Computed values

When Al3As2Sb [P3m1, No. 156] is calculated with DFT-LDA (remark: without LO-TO splitting), the highest phonon wavenumber at q = 0 (without LO–TO splitting) is 374 cm⁻¹.
We ran PW91 on a sheet of Bi2Te3 (biaxial in-plane strain ε = +1%) (remark: without LO-TO splitting) and found that its highest phonon wavenumber at q = 0 (without LO–TO splitting) is 138 cm⁻¹.
We ran MACE-MPA-0 (machine-learned potential) on LaCu2 [P6/mmm, No. 191] (remark: without LO-TO splitting) and found that its highest phonon wavenumber at q = 0 (without LO–TO splitting) is 171 cm⁻¹.
We ran MACE-MPA-0 (machine-learned potential) on Ta5NbN3 [Cm, No. 8] (remark: without LO-TO splitting) and found that its highest phonon wavenumber at q = 0 (without LO–TO splitting) is 576 cm⁻¹.
When MgAg2 [Fd-3m, No. 227] is calculated with EAM (force field) (remark: without LO-TO splitting), the highest phonon wavenumber at q = 0 (without LO–TO splitting) is 233 cm⁻¹.
We ran GGA-PBE on cubic BaMoO3 (at 20 gigapascals) (remark: without LO-TO splitting) and found that its highest phonon wavenumber at q = 0 (without LO–TO splitting) is 656 cm⁻¹.
When HfGeZr2Se8 [P-42m] is calculated with SevenNet-l3i5 (machine-learned potential) (remark: without LO-TO splitting), the highest phonon wavenumber at q = 0 (without LO–TO splitting) is 201 cm⁻¹.
We ran PBE+D3 on Ga3Al2N2Sb3 [Imm2, No. 44] (remark: without LO-TO splitting) and found that its highest phonon wavenumber at q = 0 (without LO–TO splitting) is 681 cm⁻¹.
When La3ScN [Pm-3m, No. 221] is calculated with MACE-MPA-0 (machine-learned potential) (remark: without LO-TO splitting), the highest phonon wavenumber at q = 0 (without LO–TO splitting) is 187 cm⁻¹.
We ran GGA-PBEsol on a sheet of RuNiCl6 (biaxial in-plane strain ε = -0.5%) (remark: without LO-TO splitting) and found that its highest phonon wavenumber at q = 0 (without LO–TO splitting) is 333 cm⁻¹.
We ran GGA-PBEsol on Cd2AsBr [P3m1, No. 156] (remark: without LO-TO splitting) and found that its highest phonon wavenumber at q = 0 (without LO–TO splitting) is 209 cm⁻¹.
We ran DFT-LDA on CdTe (under biaxial strain of -1.5% in the (001) plane) (remark: without LO-TO splitting) and found that its highest phonon wavenumber at q = 0 (without LO–TO splitting) is 156 cm⁻¹. When unstrained CdTe (F-43m) is measured, the highest zone-centre phonon is 141 cm⁻¹ (Raman scattering).
We ran DFT-LDA on GaP (remark: without LO-TO splitting) and found that its highest phonon wavenumber at q = 0 (without LO–TO splitting) is 364 cm⁻¹. Experimentally, GaP (F-43m) has a highest zone-centre phonon of 367 cm⁻¹ (zinc blende, Raman spectroscopy).
We ran DFT-LDA on SiSn [F-43m, No. 216] (remark: without LO-TO splitting) and found that its highest phonon wavenumber at q = 0 (without LO–TO splitting) is 358 cm⁻¹.
When W2MoSi6 [C222, No. 21] (under biaxial strain of +2% in the (001) plane) is calculated with GGA-PBEsol (remark: without LO-TO splitting), the highest phonon wavenumber at q = 0 (without LO–TO splitting) is 422 cm⁻¹.
When SnPtS4 [P-3m1] is calculated with PET-OMAD-S+D3(BJ) (machine-learned potential) (remark: doubtful: it relaxed to a cell whose proportions differ from the given one's by over 8%; without LO-TO splitting), the highest phonon wavenumber at q = 0 (without LO–TO splitting) is 339 cm⁻¹.